With r²SCAN+U+rVV10, we obtain for Cl5Co2Cs [P31m] a magnetic moment per atom of 0.00 μB per atom.
Calculations on Cs13Fe4O17 [I4] with r²SCAN+U yield a ΔE_f of -1.44 eV per atom.
With r²SCAN+rVV10, we obtain for HgO2 [C2/m] a ΔE_f of 0.00 eV per atom.
Calculations on NiPW [P-62m] with DFT-r2SCAN yield a shear modulus G of 92 GPa and a Young's modulus of 248 GPa.
With DFT-r2SCAN, we obtain for As3P2Ta4V [P63/mmc] a bulk modulus K of 174 GPa.
Calculations on CuPtZr2 [Fm-3m] with DFT-r2SCAN yield a magnetic moment per atom of 0.00 μB per atom.
With DFT-r2SCAN, we obtain for B2GeV5 [I4/mcm] a volume of 11.3 Å³/atom.
With DFT-r2SCAN, we obtain for Pd3Pt3SiSn2 [P-62m] a ΔE_f of -0.60 eV per atom.
With DFT-PBE, we obtain for Na2WO4 [Fddd] a magnetic moment per atom of 0.00 μB per atom.
With DFT-r2SCAN, we obtain for LuWO4Cl [P-1] a volume of 17.0 Å³/atom.
With PBE0, we obtain for HgCr2O4 [Fd-3m] a magnetic moment per atom of 0.86 μB per atom.
With DFT-HSE06, we obtain for AsBiCd2O6 [Cmc21] a calculated band gap of 3.69 eV.
With DFT-PBE, we obtain for MgS [Pm-3n] a volume of 28.4 Å³/atom. Experimentally, MgS (Fm-3m) has a volume of 17.61 Å³/atom (diffraction).
Calculations on La2O5Zr [C2/m] with DFT-PBE yield a ΔE_f of -3.45 eV per atom.
Calculations on GePdSc [P-62m] with DFT-r2SCAN yield a bulk modulus K of 132 GPa.
Calculations on ZrFeSi [Pnma] with DFT-r2SCAN yield a calculated band gap of 0.00 eV.